Computed values

Compound, Symmetry, Case, Functional, Calculated energy band gap [eV], measured
HgHfF6, I4/m, -, HSE06, 5.82, -
PtVSi, Pnma, -, r²SCAN, 0.09, -
SnMg₂O₄, Pbam, -, HSE06, 4.70, -
ZnCoTcZr, F4̄3m, -, r²SCAN, 0.00, -
Mg₂SrN₂, P6₃/mmc, start: r²SCAN, GW (G₀W₀@r2SCAN), 2.98, -
GaSe, P3̄m1, -, r2SCAN+rVV10, 1.22, "GaSe (2H epsilon layered hexagonal, P-6m2): band gap = 1.96 eV (300 K, photoconductivity spectroscopy)"
Hg₂SO₄, C2, -, HSE06, 3.26, -
HgSrS₂, C2/m, -, HSE06, 3.20, -
elpasolite Cs2LiLaCl6, Fm-3m, -, HSE06, 6.32, -
MgZn2N2, P-3m1, -, DD-r2SCANH with spin-orbit coupling, 1.61, -
CdCuSbSe₄, I4̄, -, HSE06, 0.96, -
Sn₂Nb₃Hf₃B, P6̄2m, -, r²SCAN, 0.00, -